Calculated properties

PET-OMat-S (machine-learned potential) gives Sn2PbSeTe2 (space group P3m1) an atomic volume of 32.1 A^3/atom.

DFT-PBE predicts that ordered Hf0.5Zr0.5N (space group P4/mmm) has an atomic volume of 12.0 A^3/atom.

PET-OMat-S (machine-learned potential) predicts that TaNb2CN2 (space group Imm2) has an atomic volume of 11.2 A^3/atom.

DFT-PBE gives Hf2ZrTiCu4Si8 (space group I4mm) an atomic volume of 15.0 A^3/atom.

SevenNet-0 (machine-learned potential) predicts that Au2O3 (space group Fdd2) has an atomic volume of 14.2 A^3/atom. Experiment gives it a volume of 12.95 Å³/atom (diffraction).

DFT-PBE gives Cs2MnHF5 (space group I4mm) an atomic volume of 21.4 A^3/atom.

MACE-MPA-0 (machine-learned potential) gives W3Ge2Si4 (space group C2/m) an atomic volume of 14.1 A^3/atom.

DFT-r2SCAN predicts that PtNi2CuAl6 (space group P3m1) has an atomic volume of 14.5 A^3/atom.